DFT results

molybdite (molybdic oxide) / r2SCAN+D4 / phononic thermal conductivity κph parallel to the crystallographic a axis at 300 K from the BTE at the r2SCAN level 2.11 W m⁻¹ K⁻¹ / κ_lat,b (300 K, BTE, r2SCAN) 11.30 W m⁻¹ K⁻¹ / c-axis lattice thermal conductivity at 300 K from the Boltzmann transport equation with r2SCAN 9.31 W m⁻¹ K⁻¹ / 4ph scattering rate Γ_4ph normalised by the total rate for heat-carrying modes at 300 K (BTE with r2SCAN force constants) 11.8 % / phonon mean-free-path at a normalised accumulated thermal conductivity of 0.5 at 300 K (Peierls–Boltzmann equation, r²SCAN) 13.8 nm / isotopically pure average lattice thermal conductivity at 300 K (r2SCAN, BTE) 7.65 W m⁻¹ K⁻¹
BaMgHgSb₂ in P3m1, trigonal / r2SCAN+rVV10 (remark: without scattering by electrons) / phononic thermal conductivity κph parallel to the crystallographic a axis at 300 K from the BTE at the r2SCAN level 1.71 W m⁻¹ K⁻¹ / κ_lat,b (300 K, BTE, r2SCAN) 1.71 W m⁻¹ K⁻¹ / c-axis lattice thermal conductivity at 300 K from the Boltzmann transport equation with r2SCAN 1.02 W m⁻¹ K⁻¹ / isotopically pure average lattice thermal conductivity at 300 K (r2SCAN, BTE) 1.50 W m⁻¹ K⁻¹ / highest principal lattice thermal conductivity (LTC) at 300 K from an r2SCAN phonon BTE calculation 1.71 W m⁻¹ K⁻¹
TlInSe₂ (thallium indium diselenide) in I4/mcm, tetragonal / r2SCAN+rVV10 / phononic thermal conductivity κph parallel to the crystallographic a axis at 300 K from the BTE at the r2SCAN level 0.40 W m⁻¹ K⁻¹ / κ_lat,b (300 K, BTE, r2SCAN) 0.40 W m⁻¹ K⁻¹ / c-axis lattice thermal conductivity at 300 K from the Boltzmann transport equation with r2SCAN 1.42 W m⁻¹ K⁻¹ / phonon mean-free-path at a normalised accumulated thermal conductivity of 0.5 at 300 K (Peierls–Boltzmann equation, r²SCAN) 4.0 nm / isotopically pure average lattice thermal conductivity at 300 K (r2SCAN, BTE) 0.75 W m⁻¹ K⁻¹ / 4ph scattering rate Γ_4ph normalised by the total rate for heat-carrying modes at 300 K (BTE with r2SCAN force constants) 32.4 %
Zn2PtO4 in P2/c / r²SCAN / phononic thermal conductivity κph parallel to the crystallographic a axis at 300 K from the BTE at the r2SCAN level 16.51 W m⁻¹ K⁻¹ / κ_lat,b (300 K, BTE, r2SCAN) 16.49 W m⁻¹ K⁻¹ / c-axis lattice thermal conductivity at 300 K from the Boltzmann transport equation with r2SCAN 18.50 W m⁻¹ K⁻¹ / phonon mean-free-path at a normalised accumulated thermal conductivity of 0.5 at 300 K (Peierls–Boltzmann equation, r²SCAN) 178.4 nm / isotopically pure average lattice thermal conductivity at 300 K (r2SCAN, BTE) 17.28 W m⁻¹ K⁻¹ / 4ph scattering rate Γ_4ph normalised by the total rate for heat-carrying modes at 300 K (BTE with r2SCAN force constants) 4.8 %
fergusonite LaNbO4 in C2/c / r²SCAN / phononic thermal conductivity κph parallel to the crystallographic a axis at 300 K from the BTE at the r2SCAN level 2.82 W m⁻¹ K⁻¹ / κ_lat,b (300 K, BTE, r2SCAN) 2.23 W m⁻¹ K⁻¹ / c-axis lattice thermal conductivity at 300 K from the Boltzmann transport equation with r2SCAN 3.16 W m⁻¹ K⁻¹ / phonon mean-free-path at a normalised accumulated thermal conductivity of 0.5 at 300 K (Peierls–Boltzmann equation, r²SCAN) 4.8 nm / isotopically pure average lattice thermal conductivity at 300 K (r2SCAN, BTE) 2.74 W m⁻¹ K⁻¹ / 4ph scattering rate Γ_4ph normalised by the total rate for heat-carrying modes at 300 K (BTE with r2SCAN force constants) 22.1 %
NdClF₂ in R-3m, rhombohedral / r2SCAN+rVV10 / phononic thermal conductivity κph parallel to the crystallographic a axis at 300 K from the BTE at the r2SCAN level 2.74 W m⁻¹ K⁻¹ / κ_lat,b (300 K, BTE, r2SCAN) 2.74 W m⁻¹ K⁻¹ / c-axis lattice thermal conductivity at 300 K from the Boltzmann transport equation with r2SCAN 1.13 W m⁻¹ K⁻¹ / phonon mean-free-path at a normalised accumulated thermal conductivity of 0.5 at 300 K (Peierls–Boltzmann equation, r²SCAN) 31.8 nm / isotopically pure average lattice thermal conductivity at 300 K (r2SCAN, BTE) 2.21 W m⁻¹ K⁻¹ / 4ph scattering rate Γ_4ph normalised by the total rate for heat-carrying modes at 300 K (BTE with r2SCAN force constants) 10.9 %
Cs₂CdGeSe₄ in C2/c, monoclinic / r2SCAN+rVV10 / phononic thermal conductivity κph parallel to the crystallographic a axis at 300 K from the BTE at the r2SCAN level 0.36 W m⁻¹ K⁻¹ / κ_lat,b (300 K, BTE, r2SCAN) 0.33 W m⁻¹ K⁻¹ / c-axis lattice thermal conductivity at 300 K from the Boltzmann transport equation with r2SCAN 0.27 W m⁻¹ K⁻¹ / phonon mean-free-path at a normalised accumulated thermal conductivity of 0.5 at 300 K (Peierls–Boltzmann equation, r²SCAN) 23.5 nm / isotopically pure average lattice thermal conductivity at 300 K (r2SCAN, BTE) 0.32 W m⁻¹ K⁻¹ / 4ph scattering rate Γ_4ph normalised by the total rate for heat-carrying modes at 300 K (BTE with r2SCAN force constants) 19.0 %
InGa3N4 in P63mc / r²SCAN / phononic thermal conductivity κph parallel to the crystallographic a axis at 300 K from the BTE at the r2SCAN level 74.73 W m⁻¹ K⁻¹ / κ_lat,b (300 K, BTE, r2SCAN) 74.73 W m⁻¹ K⁻¹ / c-axis lattice thermal conductivity at 300 K from the Boltzmann transport equation with r2SCAN 88.44 W m⁻¹ K⁻¹ / phonon mean-free-path at a normalised accumulated thermal conductivity of 0.5 at 300 K (Peierls–Boltzmann equation, r²SCAN) 367.6 nm / isotopically pure average lattice thermal conductivity at 300 K (r2SCAN, BTE) 86.69 W m⁻¹ K⁻¹ / 4ph scattering rate Γ_4ph normalised by the total rate for heat-carrying modes at 300 K (BTE with r2SCAN force constants) 4.0 %; vs observed: In0.25Ga0.75N (alloy, P63mc): thermal conductivity = 2.8 W/(m K) (film, 608 nm, 295 K, time-domain thermoreflectance)
Mg3ZnS4 in P-43m / r²SCAN / phononic thermal conductivity κph parallel to the crystallographic a axis at 300 K from the BTE at the r2SCAN level 17.72 W m⁻¹ K⁻¹ / κ_lat,b (300 K, BTE, r2SCAN) 17.72 W m⁻¹ K⁻¹ / c-axis lattice thermal conductivity at 300 K from the Boltzmann transport equation with r2SCAN 17.72 W m⁻¹ K⁻¹ / phonon mean-free-path at a normalised accumulated thermal conductivity of 0.5 at 300 K (Peierls–Boltzmann equation, r²SCAN) 70.3 nm / isotopically pure average lattice thermal conductivity at 300 K (r2SCAN, BTE) 18.65 W m⁻¹ K⁻¹ / 4ph scattering rate Γ_4ph normalised by the total rate for heat-carrying modes at 300 K (BTE with r2SCAN force constants) 9.0 %
Mg2NbO2F3 in Imm2 / r²SCAN / phononic thermal conductivity κph parallel to the crystallographic a axis at 300 K from the BTE at the r2SCAN level 23.31 W m⁻¹ K⁻¹ / κ_lat,b (300 K, BTE, r2SCAN) 4.17 W m⁻¹ K⁻¹ / c-axis lattice thermal conductivity at 300 K from the Boltzmann transport equation with r2SCAN 13.96 W m⁻¹ K⁻¹ / phonon mean-free-path at a normalised accumulated thermal conductivity of 0.5 at 300 K (Peierls–Boltzmann equation, r²SCAN) 24.6 nm / isotopically pure average lattice thermal conductivity at 300 K (r2SCAN, BTE) 13.95 W m⁻¹ K⁻¹ / 4ph scattering rate Γ_4ph normalised by the total rate for heat-carrying modes at 300 K (BTE with r2SCAN force constants) 5.5 %
Li₅SrMgBi₂Sb in R3m, rhombohedral / r2SCAN+rVV10 / phononic thermal conductivity κph parallel to the crystallographic a axis at 300 K from the BTE at the r2SCAN level 2.03 W m⁻¹ K⁻¹ / κ_lat,b (300 K, BTE, r2SCAN) 2.03 W m⁻¹ K⁻¹ / c-axis lattice thermal conductivity at 300 K from the Boltzmann transport equation with r2SCAN 1.30 W m⁻¹ K⁻¹ / phonon mean-free-path at a normalised accumulated thermal conductivity of 0.5 at 300 K (Peierls–Boltzmann equation, r²SCAN) 30.6 nm / isotopically pure average lattice thermal conductivity at 300 K (r2SCAN, BTE) 1.79 W m⁻¹ K⁻¹ / 4ph scattering rate Γ_4ph normalised by the total rate for heat-carrying modes at 300 K (BTE with r2SCAN force constants) 20.7 %
BeI2 in I41/acd / r2SCAN+rVV10 / phononic thermal conductivity κph parallel to the crystallographic a axis at 300 K from the BTE at the r2SCAN level 0.64 W m⁻¹ K⁻¹ / κ_lat,b (300 K, BTE, r2SCAN) 0.64 W m⁻¹ K⁻¹ / c-axis lattice thermal conductivity at 300 K from the Boltzmann transport equation with r2SCAN 0.93 W m⁻¹ K⁻¹ / phonon mean-free-path at a normalised accumulated thermal conductivity of 0.5 at 300 K (Peierls–Boltzmann equation, r²SCAN) 24.7 nm / isotopically pure average lattice thermal conductivity at 300 K (r2SCAN, BTE) 0.74 W m⁻¹ K⁻¹ / 4ph scattering rate Γ_4ph normalised by the total rate for heat-carrying modes at 300 K (BTE with r2SCAN force constants) 9.0 %
Ba₄AlNbO₈ in Cmmm, orthorhombic / r²SCAN / phononic thermal conductivity κph parallel to the crystallographic a axis at 300 K from the BTE at the r2SCAN level 5.91 W m⁻¹ K⁻¹ / κ_lat,b (300 K, BTE, r2SCAN) 4.00 W m⁻¹ K⁻¹ / c-axis lattice thermal conductivity at 300 K from the Boltzmann transport equation with r2SCAN 5.86 W m⁻¹ K⁻¹ / phonon mean-free-path at a normalised accumulated thermal conductivity of 0.5 at 300 K (Peierls–Boltzmann equation, r²SCAN) 44.8 nm / isotopically pure average lattice thermal conductivity at 300 K (r2SCAN, BTE) 5.27 W m⁻¹ K⁻¹ / 4ph scattering rate Γ_4ph normalised by the total rate for heat-carrying modes at 300 K (BTE with r2SCAN force constants) 5.5 %
AgAsTeO6 in P-31c / r²SCAN / phononic thermal conductivity κph parallel to the crystallographic a axis at 300 K from the BTE at the r2SCAN level 5.81 W m⁻¹ K⁻¹ / κ_lat,b (300 K, BTE, r2SCAN) 5.81 W m⁻¹ K⁻¹ / c-axis lattice thermal conductivity at 300 K from the Boltzmann transport equation with r2SCAN 0.99 W m⁻¹ K⁻¹ / phonon mean-free-path at a normalised accumulated thermal conductivity of 0.5 at 300 K (Peierls–Boltzmann equation, r²SCAN) 8.1 nm / isotopically pure average lattice thermal conductivity at 300 K (r2SCAN, BTE) 4.25 W m⁻¹ K⁻¹ / 4ph scattering rate Γ_4ph normalised by the total rate for heat-carrying modes at 300 K (BTE with r2SCAN force constants) 14.9 %
Li₈ZrW₆N₁₂ in C2/m, monoclinic / r²SCAN (remark: without scattering by electrons) / phononic thermal conductivity κph parallel to the crystallographic a axis at 300 K from the BTE at the r2SCAN level 30.76 W m⁻¹ K⁻¹ / κ_lat,b (300 K, BTE, r2SCAN) 51.37 W m⁻¹ K⁻¹ / c-axis lattice thermal conductivity at 300 K from the Boltzmann transport equation with r2SCAN 6.13 W m⁻¹ K⁻¹ / highest principal lattice thermal conductivity (LTC) at 300 K from an r2SCAN phonon BTE calculation 51.37 W m⁻¹ K⁻¹
ordered Mg₀.₂₅Hg₀.₅Cd₀.₂₅Se in I-42m, tetragonal / r2SCAN+rVV10 / phononic thermal conductivity κph parallel to the crystallographic a axis at 300 K from the BTE at the r2SCAN level 0.72 W m⁻¹ K⁻¹ / κ_lat,b (300 K, BTE, r2SCAN) 0.72 W m⁻¹ K⁻¹ / c-axis lattice thermal conductivity at 300 K from the Boltzmann transport equation with r2SCAN 0.38 W m⁻¹ K⁻¹ / phonon mean-free-path at a normalised accumulated thermal conductivity of 0.5 at 300 K (Peierls–Boltzmann equation, r²SCAN) 5.5 nm / isotopically pure average lattice thermal conductivity at 300 K (r2SCAN, BTE) 0.61 W m⁻¹ K⁻¹ / 4ph scattering rate Γ_4ph normalised by the total rate for heat-carrying modes at 300 K (BTE with r2SCAN force constants) 40.5 %